- anti-NiAs-type NbN, along: 0 0 1: r²SCAN peak tensile stress σ_max of the ideal crystal 112 GPa, critical strain at the ideal tensile strength 36 %
- Mo2Nb2O11 (space group C2/m, #12): HSE06 theoretical E_g^dir 3.88 eV
- AuLi3C4 (space group I4/mmm, #139): r²SCAN theoretical electronic band gap 1.24 eV
- OsRbO3F3 (space group R3, #146): r²SCAN net spin moment 0.00 μ_B/atom
- Ca4Ta2O9 (space group P3): r²SCAN formation energy from the elements -3.29 eV per atom
- Fe2BiKO5 (space group Cmc21, #36): r2SCAN+rVV10 D_calc 5.60 g/cm3, formation energy ΔE_cp relative to the most competing phases 35 meV atom⁻¹, cohesive energy 4.71 eV per atom
- NaOH (space group Pbcm, #57): r2SCAN+D3 atomic volume 9.2 Å3/atom; vs expt.: NaOH (P21/m): volume 10.98 Å³/atom (diffraction)
- ReMnCl6 (space group P-31m, #162): r²SCAN magnetization μ_0M (r2SCAN) 0.00 T
- ThNi2H6 (space group P6/mmm): r²SCAN D_calc 8.23 g/cm3, formation energy ΔE_cp relative to the most competing phases -71 meV atom⁻¹, cohesive energy 3.65 eV per atom, total DOS at the Fermi energy 0.26 per eV per atom
- TaZr3Se6 (space group P6322, #182): PBE net spin moment 0.00 μ_B/atom
- NpRh4As3 (space group P4/mmm): PBE formation energy from the elements -0.50 eV per atom
- quadruple perovskite Fe4Cu3SrO12: r2SCAN+U net spin moment 0.00 μ_B/atom
- Cr5K4Se7S3 (space group Cm, #8): r²SCAN D_calc 3.99 g/cm3, formation energy ΔE_cp relative to the most competing phases 17 meV atom⁻¹, cohesive energy 3.60 eV per atom, total DOS at the Fermi energy 0.27 per eV per atom
- CoB2O4 (space group Pc): r²SCAN net spin moment 0.00 μ_B/atom
- OsCrCa2O6 (space group P21/m, #11): r²SCAN formation energy from the elements -2.41 eV per atom
- ZrLaGe3 (space group P63/mmc, #194): r²SCAN theoretical electronic band gap 0.00 eV
- CuTeSeBr (space group P21/c, #14): an optimally tuned hybrid (PBE-based) optimally tuned short-range exact-exchange fraction 26.8 %, Wannier function spread (tuning orbital) 0.62 Å²
- AgSrP (space group P63/mmc, #194): r²SCAN D_calc 5.38 g/cm3, formation energy ΔE_cp relative to the most competing phases -56 meV atom⁻¹, cohesive energy 3.57 eV per atom
- VTi2B4C (space group P3m1, #156): r²SCAN net spin moment 0.00 μ_B/atom
- GeAs2Te (space group R3m, #160): r2SCAN+rVV10 net spin moment 0.00 μ_B/atom
- Cu4ZrCa2 (space group R-3m, #166): r²SCAN formation energy ΔE_cp relative to the most competing phases 27 meV atom⁻¹, total DOS at the Fermi energy 0.62 per eV per atom
- thiospinel Ti2LiS4: PBE maximum on-site magnetic moment 0.26 μB, volume magnetization μ_0M 0.06 T, magnitude of the spin polarisation P at the Fermi energy 38 %, min(E_non-FM) − E_FM 3 meV per magnetic atom
- Li5Hg2As3Se12 (space group I-4): r²SCAN formation energy ΔE_cp relative to the most competing phases 38 meV atom⁻¹
- Zn3K2As3 (space group P-62m, #189): r2SCAN+rVV10 D_calc 3.59 g/cm3, formation energy ΔE_cp relative to the most competing phases 164 meV atom⁻¹, cohesive energy 2.35 eV per atom, total DOS at the Fermi energy 0.47 per eV per atom